First-principles data

Cu4ZrS4 in I-42m / LDA / hole mass (harmonic mean over directions) 1.494 m_e
LiO₂Ta in P6₃/mmc, no. 194 / r2SCAN / formation energy -2.62 eV per atom
wurtzite CdSe / B1WC / computed band gap 1.46 eV [experiment: band gap = 1.7 eV (bulk)]
GaLa₄Zn₃ in R-3m, no. 166 / PET-OMAD-S (machine-learned potential) / formation energy -0.43 eV per atom
CdBiO2I in I4mm / PBEsol / onset of strong absorption (10 per μm) 2.772 eV / reflectance at 589 nm 27.24 % / refractive index at 589 nm 3.153 / extinction coefficient at 589 nm 0.293 / refractive index at 193 nm 1.392 / extinction coefficient at 193 nm 1.769
Si2CGe in P63mc, -0.75% biaxial strain in the (0001) plane / r²SCAN+D3(BJ) / volume 14.9 Å³ per atom
GePb₄S₃Se₂ in I4mm, no. 107, lattice fixed to that of Pb₄SnS₃Se₂ / PBEsol / computed smallest direct gap 0.386 eV
AlBi₃Ga₄P₂ in R3m, no. 160 / SevenNet-0 (machine-learned potential) / bulk modulus 41 GPa
AsBi₃Se₃Te₃ in R3m, no. 160 / LDA (remark: doubtful: the gap is so narrow that the bands may be crossed or inverted) / computed smallest direct gap 0.084 eV
Al₂Ir₃Ta in P4/mmm, no. 123 / SevenNet-0 (machine-learned potential) / shear modulus (Hill average) 51.68 GPa / Young's modulus (Hill average) 145.1 GPa / elastic constant C11 344.3 GPa / elastic constant C12 226.4 GPa / elastic constant C13 236.3 GPa / elastic constant C33 247.2 GPa
AgAlLaY in P4mm, no. 99 / PBEsol / lowest optical phonon at the zone centre (negative if imaginary) 77.39 cm⁻¹
BBr₂Cd₂O₃Rb in R32, no. 155 / r2SCAN / mean electronic relative permittivity 2.535 / long-wavelength refractive index (mean over directions) 1.592 / birefringence (extraordinary less ordinary index) 0.037
AsHSr in P2₁/m, no. 11 / PBEsol+SOC / formation energy -0.74 eV per atom
HfIn₂Pt₂ in C2/m, no. 12 / MACE-MPA-0 (machine-learned potential) / volume 20.5 Å³ per atom
FeB-type SiTi, ε_biax = +1% in the (001) plane / LAK / volume 15.2 Å³ per atom
La₂PdSi₃ in Pmm2, no. 25 / PET-MAD-S 1.6 (machine-learned potential) / lowest optical phonon at the zone centre (negative if imaginary) 72.15 cm⁻¹
C₄SiTiV₂ in P3m1, no. 156, [0001] axis strained uniaxially by +1.5% / r2SCAN (remark: without LO-TO splitting) / highest zone-center phonon frequency 730 cm⁻¹
SrAg4P2 in R-3m / PET-OMat-S (machine-learned potential) / elastic constant C44 21.29 GPa / Poisson's ratio (Hill average) 0.352 / longitudinal speed of sound in a polycrystal 3.734 km/s / transverse speed of sound in a polycrystal 1.782 km/s / elastic Debye temperature 219.3 K
CN in Pnnm, no. 58, +1% biaxial strain in (010), no Poisson relaxation / TASK / computed smallest direct gap 4.818 eV
NaNiO₂ in P2₁/c, no. 14, shear strain of +1.5% between the [100] and [010] directions / HSE12s / computed band gap 2.48 eV
Ni2B in I4/mcm, at 6 GPa / LDA / volume 8.1 Å³ per atom [experiment: Ni2B (I4/mcm) at ambient pressure: volume = 8.82 Å³/atom (diffraction)]
Be₄SeTe₃ in Amm2, no. 38 / GFN1-xTB (tight binding) / volume 21.5 Å³ per atom
ClCsLiO₂ in Cm, no. 8 / r2SCAN / density of states within about 0.2 eV of the Fermi level 0.865 states/eV per atom
SrCaMgS3 in C2/c / PET-OMat-S (machine-learned potential) / bulk modulus 57 GPa
Nb₄Ta₃ in I4/mmm, no. 139, -2.4% biaxial strain in (001), no Poisson relaxation / PBEsol (remark: without LO-TO splitting) / highest zone-center phonon frequency 223 cm⁻¹
CaNiSi₂ in R-3m, no. 166 / MACE-MPA-0 (machine-learned potential) / formation energy -0.59 eV per atom
BiLu₂O₆Sb in R3, no. 146, ε_biax = +1% in the (0001) plane / HSE06 / computed smallest direct gap 4.274 eV
Br₆CsLi₄Rb in C2/m, no. 12 / r2SCAN / hole mass (harmonic mean over directions) 0.991 m_e
IrPZr in F-43m, no. 216 / PBEsol / computed band gap 1.00 eV
CdSe₂Zn in I-42d, no. 122 / GW (G0W0 from r²SCAN) / computed band gap 1.97 eV [experiment: CdSe2Zn (alloy, F-43m): band gap = 2.1 eV (experimental value quoted from Adachi's 2009 compilation)]
In₂O₄Sr in C2, no. 5 / r²SCAN+D3(BJ) (remark: doubtful: it includes the strain energy of another functional's geometry) / formation energy -2.13 eV per atom
TlSiP in R3m / LDA (remark: doubtful: it includes the strain energy of another functional's geometry) / formation energy 0.19 eV per atom